Computed values

| Crystal | Symmetry | System | Method | Remark | Result | measured |
|---|---|---|---|---|---|---|
| ReNbSSe₃ | P3m1, trigonal | - | PET-MAD-S 1.6 (machine-learned potential) | doubtful: it includes the strain energy of another functional's geometry | formation energy -0.6 eV per atom | - |
| PtCuAg | P3m1, trigonal | - | DFT (PBEsol) | - | density of electronic states g(E) within roughly 0.2 eV on either side of the Fermi level 0.355 states/eV per atom; average Fermi velocity 8.611 10⁵ m/s; direction-averaged Drude plasma frequency 7.012 eV; intraband plasma energy for polarisation parallel to the basal plane 7.466 eV; Drude ħω_p (c-axis component) 6.001 eV; product of resistivity and electron mean free path, averaged over directions 8.862 10⁻¹⁶ Ω m² | - |
| MgZnSc4O8 | F-43m | +2.4% uniaxial strain along [001], other dimensions held | SevenNet-l3i5 (machine-learned potential) | - | strain energy 4.514 meV/atom; uniaxial normal stress (compression negative) 4.875 GPa | - |
| Al2SbCl | P-6m2 | - | rev-vdW-DF2 | - | density of electronic states g(E) within roughly 0.2 eV on either side of the Fermi level 0.267 states/eV per atom | - |
| tricesium antimonide | Fm3̄m, cubic | pressurized to 2 GPa | DFT (PBE) | - | harmonic mean of the directional hole effective masses 0.529 mₑ | - |
| c-zirconium(IV) oxide | - | - | DFT (PBE) | - | lowest ω_opt(Γ) (< 0 if imaginary) 219.7 cm-1 | - |
| gray tin (elemental tin) | - | - | LDA (VWN)+SOC | - | density of electronic states g(E) within roughly 0.2 eV on either side of the Fermi level 0.104 states/eV per atom | - |
| copper(I) gallium oxide | P3m1, trigonal | pressurized to 2 GPa | DFT (PBE) | - | cell volume per atom 12 Å³/atom | CuGaO2 (R-3m) at ambient pressure: volume = 11.32 Å³/atom (diffraction) |
| Zn₂MgO₃ | Cm, monoclinic | under biaxial strain of +1.2% in the (100) plane | SevenNet-0 (machine-learned potential) | - | strain energy 1.934 meV/atom; ⟨σ_∥⟩ (tension positive) 2.088 GPa | - |
| ordered Mg₀.₅Zn₀.₅O | R3m, rhombohedral | under biaxial strain of -1.6% in the (0001) plane | GLLB-SC | - | computed energy gap 3.9 eV | Mg0.5Zn0.5O (alloy, P63mc): band gap = 4.5 eV (film) |
| hexagonal Cu₅Gd | - | +2% [112̄0] uniaxial strain, lateral dimensions fixed | SevenNet-0 (machine-learned potential) | - | strain energy 2.610 meV/atom; uniaxial normal stress (compression negative) 2.702 GPa | - |
| LuYLa₂O₆ | P3m1, trigonal | - | DFT (PBEsol) | - | elastic tensor component C33 155.3 GPa; elastic tensor component C44 72.72 GPa; Poisson's ratio (Hill) 0.380; polycrystalline longitudinal sound velocity 4.973 km s⁻¹; transverse wave speed c_T in a polycrystalline solid 2.185 km s⁻¹; Θ_D (elastic) 302.2 K | - |